Calculated properties

Task: estimate the r²SCAN result for LiCu3O2 (space group P2) (remark: without LO-TO splitting).
Answer: highest optical phonon frequency at Γ 737 cm⁻¹

Q: What does r²SCAN give for Al6P3As2Sb (space group P-4m2)?
A: The D_calc is 3.217 g/cm³, the average nearest-neighbour interatomic distance is 2.427 angstrom, the a is 4.001 angstrom, the unit-cell parameter c is 16.97 angstrom and the average of the 4 shortest interatomic distances from the Al site is 2.452 angstrom.

Task: estimate the optB86b-vdW result for Ca2Nb2O7 (space group C2/m) (remark: doubtful: it includes the strain energy of another functional's geometry).
Answer: formation energy -3.15 eV per atom
As measured, Ca2Nb2O7 (P21) has a formation enthalpy of -3.153 eV/atom (298.15 K).

Q: What does PET-MAD-S 1.6 (machine-learned potential) give for HgCu2GeTe2SSe (space group Cm, monoclinic) ([001] axis strained uniaxially by +2.4%)?
A: The wavenumber of the lowest-lying optical phonon at the Brillouin zone centre (negative if imaginary) is 29.07 cm⁻¹.